DFT results

- RuPSe (P21/c, no. 14), +0.75% biaxial strain parallel to (001): r2SCAN meta-GGA theoretical E_g (direct) 0.947 eV
- CaIr2SiGe (I4mm, no. 107), -1% biaxial strain parallel to (100): DFT (PBEsol) lowest ω_opt(Γ) (< 0 if imaginary) 127.4 1/cm
- ordered HgS0.4Se0.6 (Imm2, no. 44): mBJ (remark: doubtful: the gap is so narrow that the bands may be inverted) hole effective mass m_h* harmonically averaged over directions 0.090 mₑ
- Hf2ZrN (Cmmm, no. 65): vdW-DF DOS near E_F (about ±0.2 eV) 0.486 states/eV per atom, ⟨v_F⟩ 3.718 10⁵ m/s
- AlB3N4 (P-4m2): PET-OMat-S (machine-learned potential) volume per atom 7.0 Å³ per atom
- SnTe3 (P4/mmm): vdW-DF3-opt1 (remark: doubtful) lowest ω_opt(Γ) (< 0 if imaginary) 40.79 1/cm
- TaVCu6Zn4 (I4/mmm), at 20 GPa: r2SCAN meta-GGA ΔV/V_0 -9.937 %
- YPdGa2Al4 (P4/mmm, no. 123): r2SCAN meta-GGA volume per atom 18.1 Å³ per atom
- full-Heusler MnCo2Si: HSE06 hybrid DFT magnetic moment 1.26 μB per atom [lab value: saturation moment per atom = 1.225 μB]
- SrLi2GeS2Se2 (C2, no. 5), -1% biaxial strain parallel to (001): r2SCAN meta-GGA total (electronic + ionic) dielectric constant 9.6
- NaZnAsO4 (I-4, no. 82): r2SCAN meta-GGA formation enthalpy -1.71 eV atom⁻¹
- ZrMoRu (I4mm, no. 107), lattice parameters set to ZrTaRu values: r2SCAN+SOC DOS near E_F (about ±0.2 eV) 1.249 states/eV per atom, ⟨v_F⟩ 2.621 10⁵ m/s
- CsO (Cmce, no. 64): DFT (PBEsol) formation enthalpy -1.09 eV atom⁻¹ [lab value: Cs2O2 (Immm): formation enthalpy = -497.87 kJ/mol (298.15 K)]
- VPt5 (Cmmm, no. 65): DFT (PBEsol) lowest ω_opt(Γ) (< 0 if imaginary) 97.49 1/cm
- anticotunnite Li2O: LC-ωPBE theoretical E_g (direct) 13.23 eV
- ZnSiO3 (Pm-3m, no. 221): rigid-ion Morse (force field) (remark: without LO-TO splitting) maximum zone-center phonon frequency (no LO-TO splitting) 866 1/cm
- HF (Cmc21, no. 36), external pressure of 1 GPa: PET-OMAD-S+D3(BJ) (machine-learned potential) (remark: doubtful: it relaxed to a cell whose proportions differ from the given one's by over 8%) volume per atom 8.1 Å³ per atom
- ordered Mg0.75Zn0.25Te (P-43m, no. 215), +4.5% biaxial strain parallel to (111): r2SCAN meta-GGA volume per atom 34.3 Å³ per atom
- ordered Hf1.5Zr1.5Rh2Cu (I4/mmm, no. 139): r2SCAN meta-GGA formation enthalpy -0.61 eV atom⁻¹
- Ca2Au3Ga (Pmm2, no. 25): MS0 (remark: doubtful: it relaxed to a cell whose proportions differ from the given one's by over 8%) formation enthalpy -0.77 eV atom⁻¹
- ordered InAs0.4Sb0.6 (R3m, no. 160), +1.5% biaxial strain parallel to (11-20): DFT (PBEsol) strain energy per atom 3.647 meV per atom, mean in-plane stress σ_∥ (positive = tensile) 1.237 GPa
- Nb4WCN4 (P-6m2, no. 187): r2SCAN meta-GGA DOS near E_F (about ±0.2 eV) 0.240 states/eV per atom
- ordered Ba0.2Sr0.8 (R-3m, no. 166): DFT (PBEsol) c-axis resistivity scaling figure of merit (ρ_0λ) 34.56 10⁻¹⁶ Ω m²
- ordered Mg0.25Cd0.25Zn0.5S (I-42m, no. 121), uniaxial strain ∥ [110]: -0.75%: r2SCAN meta-GGA mean strain normal to the load axis 0.229 %